Computed values

GGA-PBEsol run on perovskite SrCoO3, +1% biaxial strain in the (001) plane finished: volume = 10.9 Å^3/atom; vs measured: unstrained SrCoO3 (Pm-3m): volume = 11.23 Å³/atom (diffraction)
PET-OMat-S (machine-learned potential) run on Sr2SbVO6 (space group P4/mmm) finished: volume = 13.2 Å^3/atom
MACE-MPA-0+D3(BJ) (machine-learned potential) run on orthorhombic Sb2Se3 (space group Pnma), +1% biaxial strain in the (100) plane finished: volume = 27.7 Å^3/atom; vs measured: unstrained Sb2Se3 (Pnma): volume = 26.92 Å³/atom (diffraction)
GGA-PBE run on B2 AuZn (space group Pm-3m), +1% biaxial strain in the (001) plane finished: volume = 16.2 Å^3/atom; vs measured: unstrained AuZn (Pm-3m): volume = 16.23 Å³/atom (diffraction)
GGA-PBEsol run on IrPt2NiSi4 (space group #6), -4.5% biaxial strain in the (001) plane finished: volume = 13.3 Å^3/atom
LDA run on ZrMoS4 (space group P-6m2) finished: volume = 18.8 Å^3/atom
r²SCAN run on Zr7P4O8 (space group #2) finished: volume = 16.2 Å^3/atom
GGA-PBEsol run on TaNO (space group #12), +1.6% uniaxial strain along [100] finished: volume = 13.5 Å^3/atom; vs measured: unstrained TaNO (C2/m): volume = 13.51 Å³/atom (diffraction)
PET-OMat-S (machine-learned potential) run on NbCo2Mo (space group #99) finished: volume = 13.9 Å^3/atom
r²SCAN run on Si3GeO8 (space group #47) finished: volume = 8.2 Å^3/atom
GGA-PBEsol run on ZnCdNi4O8 (space group #216), no spin finished: volume = 10.2 Å^3/atom
GGA-PBE run on AgNSe3 (space group #161) finished: volume = 21.9 Å^3/atom